Compound; Space group; observed; Functional; B0 [GPa]
magnesium zirconium nitride (Mg4ZrN4); No. 2; -; r²SCAN; 113
thallium copper gold oxide (Tl2CuAuO2); No. 22; -; r²SCAN+U; 29
copper tin phosphide (Cu3SnP7); No. 11; -; r²SCAN; 61
gamma-manganese sulfide; No. 186; MnS (Fm-3m): bulk modulus 74 GPa (powder, X-ray diffraction in a diamond anvil cell); r²SCAN+rVV10; 62
Y-Mn-Ga compound YMnGa; No. 62; -; r²SCAN; 73
hexagonal Bi2Ge2Te5; P-3m1; -; r²SCAN+rVV10; 35
iron vanadate; No. 2; FeVO4 (P2/c): bulk modulus 174 GPa (high-pressure powder XRD); r²SCAN+U; 157
Sc3Sb2S; No. 164; -; r²SCAN+rVV10; 81
LuSi3O; No. 164; -; r²SCAN+rVV10; 110
titanium molybdenum carbide (TiMo2C3); No. 194; -; r²SCAN; 332
Zn6Ge5SiAs12; No. 5; -; r²SCAN; 71
magnesium arsenide; No. 43; -; r²SCAN+rVV10; 55
zinc cobalt rhodium oxide (ZnCoRhO4); No. 74; -; r²SCAN; 212
Ta-Ru compound TaRu2; No. 62; -; r²SCAN; 280
RbNiO2; Cmcm; -; PBEsol; 37
lithium magnesium sulfide (Li2Mg2S3); No. 166; -; r²SCAN+rVV10; 65
ScHfTiB6; P-6m2; -; r²SCAN+rVV10; 238
lanthanum chromate(V); No. 141; -; r²SCAN+U; 114
Sc2AlC MAX phase; -; -; r²SCAN; 92
Y3Au3Sb4; I-43d; -; r²SCAN+rVV10; 90
lithium bismuth selenide (LiBiSe2); No. 141; -; r²SCAN+rVV10; 49
Co2(TeO3)Cl2; No. 11; -; r²SCAN+U+rVV10; 54
WC-type ruthenium monoboride; -; bulk modulus 261 GPa (powder); r²SCAN; 325
ScZrN2; R-3m; -; r²SCAN; 237